Formula, Symmetry, Case, lab value, Method, Remark, Result
tetragonal Y2Sc2O, P4/mmm, -, -, r2SCAN-L, -, computed band gap 0.00 eV
Pb6STe5, C2/m, +2% biaxial strain in the (010) plane, -, GLLB-SC, -, electron effective mass 0.17 m_e
CdHgS2, R3m, "+1.5% biaxial strain in the (10-10) plane, other dimensions held", -, DFT-PBEsol, -, "energy relative to the unstrained cell 4.609 meV/atom; mean in-plane stress, positive in tension 1.906 GPa"
orthorhombic Mg4SSe3, Pmm2, -, -, evGW0@r2SCAN, -, computed smallest direct gap 4.634 eV
triclinic C10H14O4Pt, P-1, P = 4 GPa, -, r2SCAN+D3(BJ), doubtful: two programs disagree under rVV10, hole mass (harmonic mean over directions) 1.423 m_e
cubic SrGeH6, Fm-3m, -, -, PBEsol+D3(BJ)-ATM, -, volume 15.8 Å³/atom
orthorhombic Rb4ZrTiSb4, I222, -, -, mBEEF, -, computed smallest direct gap 0.520 eV
Be2CdZn2Se5, I-4m2, -, -, r2SCAN0, -, computed smallest direct gap 3.561 eV
monoclinic Mg2Sn2P3As, C2, -, -, DFT-PBEsol, -, hole mass (harmonic mean over directions) 0.228 m_e; shear modulus (Hill average) 24.66 GPa; Young's modulus (Hill average) 64.77 GPa; Poisson's ratio (Hill average) 0.313; longitudinal speed of sound in a polycrystal 4.950 km/s
La2Ni2SnSiC2, P4mm, -, -, PBEsol+DMFT, -, largest lasting moment of a d shell in the paramagnet 0.056 μB; largest instantaneous moment of a d shell 0.969 μB; mass enhancement of the quasiparticles 1.166
trigonal Nb3WSi2C6, P3m1, -, -, DFT-HSE06, -, computed band gap 0.00 eV
cubic Mg2NiCu, Fm-3m, -, -, DFT (LDA), -, volume 13.6 Å³/atom
rhombohedral Ag3CuBr8, R-3m, -, -, AM05, -, density of states within about 0.4 eV of the Fermi level 0.936 states/eV per atom
triclinic C8H26Al2N4, P-1, ε_biax = +1% in the (001) plane, -, HSE06+D3, -, computed band gap 5.02 eV
CrPt6Al, P4/mmm, -, -, PBEsol+DMFT, -, largest lasting moment of a d shell in the paramagnet 3.354 μB; largest instantaneous moment of a d shell 3.640 μB
Mg3Y3Au2Cu, P-62m, +1.2% biaxial strain in the (11-20) plane, -, DFT-r2SCAN, -, lattice constant a 7.630 Å; lattice constant c 4.055 Å; density 6.557 g/cm³; mean distance to the nearest neighbour 2.871 Å; shortest distance from Cu to its first shell of neighbours 2.705 Å; longest distance from Cu to its first shell of neighbours 2.728 Å
tetragonal Zr3Pt4As4, I-42m, at the lattice parameters of Zr3Pt4Sb4, -, DFT-r2SCAN, -, bulk modulus 69 GPa
tetragonal TiFe3Cd2, P4/mmm, -, -, PET-OMat-S (machine-learned potential), -, volume 15.4 Å³/atom
trigonal NaCuCdS2, P3m1, P = 6 GPa, -, r2SCAN+rVV10, -, computed band gap 0.74 eV
rhombohedral Sc8Ge4TeSe3, R-3m, -, -, DFT-r2SCAN, -, elastic constant C44 59.65 GPa; Poisson's ratio (Hill average) 0.240; longitudinal speed of sound in a polycrystal 5.384 km/s; transverse speed of sound in a polycrystal 3.149 km/s; elastic Debye temperature 373.5 K
tetragonal PtNi2CuGa4, P4mm, -, -, DFT (LDA), doubtful: it includes the strain energy of another functional's geometry, formation energy -0.34 eV/atom
monoclinic Bi2Te3O10, C2/c, "(001) plane strained biaxially by -2.25%, remaining dimensions unchanged", -, DFT-r2SCAN, -, electron effective mass 2.15 m_e
tetragonal TiMoRu2, P4/mmm, ε_biax = -0.8% in the (100) plane, -, DFT-r2SCAN, -, "mean Fermi velocity 4.487 10⁵ m/s; energy relative to the unstrained cell 3.008 meV/atom; mean in-plane stress, positive in tension -3.825 GPa"
orthorhombic Mg2Si (magnesium silicide), Pnma, -, Mg2Si (Fm-3m): band gap 0.77 eV (extrapolated to 0 K), DFT-HSE06, -, computed band gap 0.00 eV